{"compound": "ordered TiSi0.5Ge0.5", "space_group": "Pmmm", "method": "DFT-PBE", "density of states within about 0.2 eV of the Fermi level [states/eV per atom]": 0.610, "mean Fermi velocity [10⁵ m/s]": 3.645}
{"compound": "RhO2 (rhodium(IV) oxide)", "space_group": "I41/amd", "method": "DFT-r2SCAN", "remark": "doubtful: it includes the strain energy of another functional's geometry", "formation energy [eV per atom]": -0.76, "experiment": "RhO2 (P42/mnm): formation enthalpy -244.9 kJ/mol, or -0.8462 eV/atom (powder, 298.15 K, solid-state EMF cell)"}
{"compound": "SrCaVO4", "space_group": "I4mm", "system": "+1.5% shear strain between [110] and [001]", "method": "CHGNet 0.3.0 (machine-learned potential)", "energy relative to the unstrained cell [meV/atom]": 0.382, "shear stress [GPa]": 0.654}
{"compound": "SbGaSeTe2", "space_group": "R3m", "method": "DFT (LDA)", "lowest optical phonon at the zone centre (negative if imaginary) [cm⁻¹]": 35.21}
{"compound": "ordered InGa0.5Al0.5S3", "space_group": "P-6m2", "method": "DFT-PBE", "volume [Å³ per atom]": 21.5}
{"compound": "SnCdSSe", "system": "sheet", "method": "HSEsol", "computed smallest direct gap [eV]": 1.090}
{"compound": "WMo3S8", "space_group": "Imm2", "system": "+5.4% shear strain between [100] and [001]", "method": "PET-OMat-S+D3(BJ) (machine-learned potential)", "energy relative to the unstrained cell [meV/atom]": 13.01, "shear stress [GPa]": 4.430}
{"compound": "Ag3Sb", "space_group": "Pmm2", "system": "+1% biaxial strain in the (100) plane", "method": "PW91", "density of states within about 0.2 eV of the Fermi level [states/eV per atom]": 0.308}